TiPt2Se4Te2 in P-3m1, +2% [11-20] uniaxial strain
functional: r²SCAN+D3(BJ)
magnetization M: 0.03 μB per atom

SrCu2Ga in C2/m
functional: HISS
calculated electronic band gap: 0.00 eV

Ti2TaMoC4 in P2/m
functional: PBEsol
ρ: 8.561 g/cm³
average nearest-neighbour interatomic distance: 2.160 angstrom
lattice constant a: 5.309 angstrom
length of lattice vector b: 3.060 angstrom
cell length c: 5.325 angstrom
lattice parameter β (conventional cell): 109.4 °

TiRhAs in F-43m
functional: PBEsol
elastic modulus C44: 75.74 GPa
ν (Hill average): 0.345
longitudinal wave speed c_L in a polycrystal: 5.785 km/s
S-wave velocity of the polycrystalline material: 2.814 km/s
Θ_D (elastic): 369.8 K

WC-type tantalum carbide in P-6m2
functional: SCAN
volume per atom: 11.4 Å3/atom
experimental value: TaC (Fm-3m): volume 11.04 Å³/atom (diffraction)

Ga2Se2Te in R-3m, (0001)-plane biaxial strain: +0.5%
functional: LDA
volume per atom: 22.4 Å3/atom
experimental value: unstrained Ga2Se2Te (I41md): volume 28.26 Å³/atom (diffraction)

PbCdBr2I2 in C2/m, [010]–[001] shear strain: +3.38%
functional: HSE06+D3
calculated direct band gap: 3.738 eV
ΔE vs. the undeformed cell: 1.466 meV/atom
tangential stress: 0.373 GPa

RuGe in P6/mmm
functional: r²SCAN-L
density of states within about 0.2 eV of the Fermi energy: 1.192 states/eV per atom

MgCdSc8Zr2 in I4/mmm, (110)-plane biaxial strain: +1.6%
functional: LDA
density of states within about 0.4 eV of the Fermi energy: 1.502 states/eV per atom

Zr3C2 in P-3m1, (11-20)-plane biaxial strain: +1.5%
functional: r2SCAN
lattice constant a: 3.381 angstrom
cell length c: 8.222 angstrom
ρ: 6.142 g/cm³
average nearest-neighbour interatomic distance: 2.287 angstrom
minimum distance from C to its nearest neighbors: 2.259 angstrom
largest C–ligand distance in the first coordination shell: 2.421 angstrom

Mg4Te3S in Cm
functional: HSE06
formation energy from the elements: -1.14 eV atom⁻¹

Hf2ZrPtS8 in C2/m
functional: MACE-MPA-0 (machine-learned potential)
lowest ω_opt(Γ) (< 0 if imaginary): -44.21 cm^-1